Calculated properties

Calculations on the barium arsenide BaAs3 in C2/m (-0.8% biaxial strain in the (001) plane) with r2SCAN yield an average volume per atom of 28 Å³/atom.
With MACE-MPA-0 (machine-learned potential), we obtain for Y2CuZnSb2O2 in P-4m2 an average volume per atom of 20 Å³/atom.
In experiments on PbSnO3 (Fd-3m) at ambient pressure, the volume is 15.39 Å³/atom (diffraction). Calculations on PbSnO3 in R-3 (at 9 GPa) with r2SCAN yield an average volume per atom of 15 Å³/atom.
With PET-OMat-S (machine-learned potential), we obtain for the vanadium tungsten molybdenum silicide VW2MoSi8 in Cmmm an average volume per atom of 13 Å³/atom.
With PBEsol, we obtain for Cs5RbAu2Br4 in C2 an average volume per atom of 45 Å³/atom.
Calculations on La2AsTe in P4/mmm with AM05 yield an average volume per atom of 31 Å³/atom.
Calculations on the magnesium mercury zinc telluride MgHgZnTe3 in P2 with r2SCAN yield an average volume per atom of 29 Å³/atom.
Calculations on the copper manganese zirconium selenide Cu2MnZrSe4 in Fmm2 with PET-OMat-S+D3(BJ) (machine-learned potential) yield an average volume per atom of 23 Å³/atom.
Calculations on the barium lanthanum titanium oxide BaLaTi2O5 in P4/mmm with r2SCAN yield an average volume per atom of 14 Å³/atom.
Calculations on NaHSe in R3m with MACE-MPA-0 (machine-learned potential) yield an average volume per atom of 20 Å³/atom.
With BEEF-vdW, we obtain for the Hf-Pt-Cu compound HfPtCu2 in P4/mmm an average volume per atom of 16 Å³/atom.
Calculations on the tin platinum oxide Sn3PtO8 in Immm with PBEsol yield an average volume per atom of 12 Å³/atom.